{"compound": "Ag2GeS3", "space_group": "Cm", "method": "PBEsol+D3(BJ)", "computed widest band gap in the vicinity of the Fermi level [eV]": 0.419, "computed HOMO-LUMO energy gap ΔEHL [eV]": 0.419, "observed": "Ag2GeS3 (Cmc21): band gap = 1.98 eV (optical absorption edge)"}
{"compound": "Hf4ZrSe10", "space_group": "C2/m", "system": "sheet, 1 layer", "method": "r²SCAN+D3(BJ)", "average distance from each atom to its closest neighbor [Å]": 2.665, "height difference Δz between the highest and lowest atoms [Å]": 3.124, "unit-cell edge length a [Å]": 3.770, "lattice constant b [Å]": 32.53}
{"compound": "γ-CuCl (110) surface", "system": "film 5.6 angstroms in thickness", "method": "DFT (PBEsol)", "surface energy [J/m2]": -0.03}
{"compound": "SnSi2Ge3", "space_group": "Imm2", "system": "(010) surface, 18.2 Å film, hydrogen-capped", "method": "GLLB-SC", "computed bandgap [eV]": 0.89}
{"compound": "Pt₄SeS₇", "space_group": "P3m1, no. 156", "system": "nanosheet, thickness of 3 layers", "method": "HSE03", "remark": "doubtful", "conduction band minimum below the vacuum level [eV]": 5.01}
{"compound": "SnCuO₂", "space_group": "P4mm, no. 99", "system": "nanosheet, thickness of 3 layers", "method": "r²SCAN+D3(BJ)", "average distance from each atom to its closest neighbor [Å]": 2.002, "height difference Δz between the highest and lowest atoms [Å]": 10.52, "average interlayer spacing [Å]": 4.499}
{"compound": "AlIn₂As₂Sb (100) surface", "space_group": "Imm2, no. 44", "system": "film 4.3 angstroms in thickness", "method": "PW91", "computed direct band gap [eV]": 1.327}
{"compound": "CsCl-type AuCs (110) surface", "system": "film 6.2 angstroms in thickness", "method": "HSE06@PBE", "computed direct band gap [eV]": 2.223}
{"compound": "Ta2O5", "space_group": "Cmmm", "method": "r²SCAN+D3(BJ)-ATM", "average volume per atom [Å^3/atom]": 13.7, "observed": "Ta2O5 (Pmmm): volume = 12.73 Å³/atom (diffraction)"}
{"compound": "HgCd₃S₃Se", "space_group": "P3m1, no. 156", "method": "DFT (PBEsol)", "unit-cell edge length a [Å]": 4.184, "c-axis lattice parameter [Å]": 13.63}
{"compound": "NbMoSe4", "space_group": "Cm", "system": "neutral Nb vacancy, 36-atom cell", "method": "PBE+D3(BJ)", "average outward displacement of the defect's nearest neighbors [Å]": -0.121, "largest displacement of a host atom [Å]": 0.163}
{"compound": "Al₂MgN₂ (112̄0) surface", "space_group": "R3̄m, no. 166", "system": "film 4.5 angstroms in thickness", "method": "DFT (LDA)", "conduction band minimum below the vacuum level [eV]": 3.66}
{"compound": "GaIn₂ScO₆", "space_group": "P6̄m2, no. 187", "method": "DFT (PBE)", "B0 [GPa]": 158}
{"compound": "SnGeO4", "space_group": "P-421m", "system": "neutral H interstitial, 24-atom cell", "method": "DFT (PBEsol)", "largest displacement of a host atom [Å]": 0.288}
{"compound": "SnVO₄", "space_group": "Cmmm, no. 65", "system": "neutral vanadium vacancy, relative to the pure elements, supercell of 24 atoms", "method": "DFT (LDA)", "remark": "doubtful: it includes the strain energy of another functional's geometry", "E_form [eV]": 7.58}
{"compound": "PtNbSSe₃", "space_group": "P3m1, no. 156", "system": "neutral sulfur self-interstitial, relative to the pure elements, supercell of 24 atoms", "method": "PET-OMat-S (machine-learned potential)", "remark": "doubtful: it includes the strain energy of another functional's geometry", "E_form [eV]": 1.86}
{"compound": "ZnCo", "space_group": "P6/mmm, no. 191", "method": "PET-OMat-S (machine-learned potential)", "B0 [GPa]": 107}
{"compound": "Pd₂CaGe₂", "space_group": "I4/mmm, no. 139", "system": "germanium-site arsenic, substitution level 1/10", "method": "SevenNet-0 (machine-learned potential)", "substitution energy E_sub [eV]": -0.25}
{"compound": "SnF2", "space_group": "P41212", "system": "Li substituting for Sn, 1 in 8", "method": "DFT (LDA)", "remark": "doubtful: it includes the strain energy of another functional's geometry", "substitution energy E_sub [eV]": -0.80}
{"compound": "Ba₂AgLiF₆", "space_group": "Fm3̄m, no. 225", "method": "PW91", "average volume per atom [Å^3/atom]": 15.5}
{"compound": "RbCs₃O₂", "space_group": "R3̄m, no. 166", "method": "DFT (PBEsol)", "average volume per atom [Å^3/atom]": 33.2}
{"compound": "SiSn", "space_group": "P6̄m2, no. 187", "method": "PET-OMat-S (machine-learned potential)", "average volume per atom [Å^3/atom]": 27.9}
{"compound": "TiZrHf₂O₈", "space_group": "I4̄2m, no. 121", "method": "GW (G0W0@PBE)", "computed bandgap [eV]": 5.23}
{"compound": "Sr₂TeS", "space_group": "P4/mmm, no. 123", "method": "DFT (PBEsol)", "computed bandgap [eV]": 1.77}